Computed values

ZnHgSe2 (zinc mercury selenide) (Cm, no. 8) (uniaxial strain ∥ [001]: +1%) was studied in Stillinger-Weber (force field) (remark: without LO-TO splitting), where its highest optical phonon frequency at Γ equals 312 cm⁻¹.
Pt3Pd5 (R-3m) was studied in PET-OMAD-S (machine-learned potential) (remark: without LO-TO splitting), where its highest optical phonon frequency at Γ equals 239 cm⁻¹.
Ge5S2Se3 (I4/mmm, no. 139) was studied in PET-MAD-S 1.6 (machine-learned potential) (remark: without LO-TO splitting), where its highest optical phonon frequency at Γ equals 213 cm⁻¹.
ZrMo2O8 (C2/m) (+2.25% shear strain between [100] and [010]) was studied in r²SCAN+D3(BJ) (remark: without LO-TO splitting), where its highest optical phonon frequency at Γ equals 998 cm⁻¹.
Within GGA-PBEsol, CuF3 (copper fluoride) (P6_322, no. 182) ((10-10) in-plane biaxial strain of -3%) (remark: without LO-TO splitting) is found to have a highest optical phonon frequency at Γ of 540 cm⁻¹.
Within PET-OMAD-S (machine-learned potential), ScNiC2 (Amm2) (remark: without LO-TO splitting) is found to have a highest optical phonon frequency at Γ of 1363 cm⁻¹.
Within r²SCAN, Sr2Lu2Cu2Se3S3 (Cm) (-1.5% uniaxial strain along [010]) (remark: without LO-TO splitting) is found to have a highest optical phonon frequency at Γ of 288 cm⁻¹.
Ti2TaNbC4 (titanium tantalum niobium carbide) (Pmm2, no. 25) was studied in MACE-MPA-0 (machine-learned potential) (remark: without LO-TO splitting), where its highest optical phonon frequency at Γ equals 672 cm⁻¹.
Within PET-MAD-S 1.6 (machine-learned potential), RaP2O6 (P-31m, no. 162) (remark: without LO-TO splitting) is found to have a highest optical phonon frequency at Γ of 905 cm⁻¹.
Within DFT-LDA, BeSe (beryllium selenide) (P4/nmm, no. 129) (uniaxial strain ∥ [100]: -1%) (remark: without LO-TO splitting) is found to have a highest optical phonon frequency at Γ of 626 cm⁻¹. As measured, BeSe (F-43m) has a highest zone-centre phonon of 501 cm⁻¹ (film, Raman scattering).
Ni5Al intermetallic (Cmmm, no. 65) was studied in HSE (remark: doubtful; without LO-TO splitting), where its highest optical phonon frequency at Γ equals 315 cm⁻¹.
MnCuAl (P4/nmm) was studied in r²SCAN (remark: without LO-TO splitting), where its highest optical phonon frequency at Γ equals 359 cm⁻¹.
Sn4SiGe3 (Cm, no. 8) was studied in r²SCAN (remark: without LO-TO splitting), where its highest optical phonon frequency at Γ equals 357 cm⁻¹.
K3O4F (I4/mmm, no. 139) was studied in SevenNet-l3i5 (machine-learned potential) (remark: without LO-TO splitting), where its highest optical phonon frequency at Γ equals 1173 cm⁻¹.
Within HSE, ScHfRuCo intermetallic (F-43m, no. 216) (remark: without LO-TO splitting) is found to have a highest optical phonon frequency at Γ of 263 cm⁻¹.
Within PET-MAD-S 1.6+D3(BJ) (machine-learned potential), SbS2 (C2/m, no. 12) ((001) in-plane biaxial strain of -0.5%) (remark: without LO-TO splitting) is found to have a highest optical phonon frequency at Γ of 491 cm⁻¹.